DFT results

[WC] AgTlSe2 (silver thallium selenide) (R-3m), ε_biax = +2.4% in the (11-20) plane: volume = 23.1 Å³/atom; vs experiment: unstrained AgTlSe2 (P-31m): volume 28.01 Å³/atom (diffraction)
[DFT-r2SCAN] Nb-V-Au compound Nb2VAu2 (I4/mmm): volume = 16.8 Å³/atom
[AM05] Pb2SnS3 (lead tin sulfide) (Immm), ε_biax = +0.5% in the (010) plane: volume = 26.0 Å³/atom
[EAM (force field)] Ag-Pt-Cu compound Ag2Pt5Cu (I4/mmm): volume = 14.6 Å³/atom
[LC-ωPBE] CsRbSr2P2 (P4mm): volume = 37.4 Å³/atom
[PET-OMat-S (machine-learned potential)] LiAgGa2S4 (lithium silver gallium sulfide) (I-42m): volume = 21.1 Å³/atom
[MACE-MPA-0 (machine-learned potential)] Mg-Sn-Bi compound MgSn2Bi2 (Cmc21): volume = 29.9 Å³/atom
[DFT-HSE06] Pd-Cd compound PdCd (Pnma): volume = 17.2 Å³/atom; vs experiment: PdCd (P4/mmm): volume 16.64 Å³/atom (diffraction)
[PBE0] RbGeO6I (P312): volume = 15.7 Å³/atom
[DFT-r2SCAN] La2NiO2 (lanthanum nickel oxide) (I4/mmm) (remark: doubtful: the cell's symmetry or starting geometry may have kept it from a lower structure): volume = 17.0 Å³/atom
[DFT-r2SCAN] Y-Sc compound Y2Sc (Cmcm): volume = 30.4 Å³/atom
[DFT-PBEsol] Rb2LiAlF6 (rubidium lithium aluminum fluoride) (P-3m1), ε_biax = -3% in the (11-20) plane: volume = 14.1 Å³/atom
[PET-MAD-S 1.6 (machine-learned potential)] Nb3Ir (Pm-3n): volume = 17.1 Å³/atom; vs experiment: volume 16.89 Å³/atom (diffraction)
[DFT-PBEsol] ordered In0.75Ga0.25Sb (R3m): volume = 33.1 Å³/atom
[DFT-HSE06] Ir-Cu-Pt compound Ir2Cu2Pt (C2/m): volume = 13.6 Å³/atom
[SCAN+rVV10] LaAuAlSi2 (I4mm): volume = 19.3 Å³/atom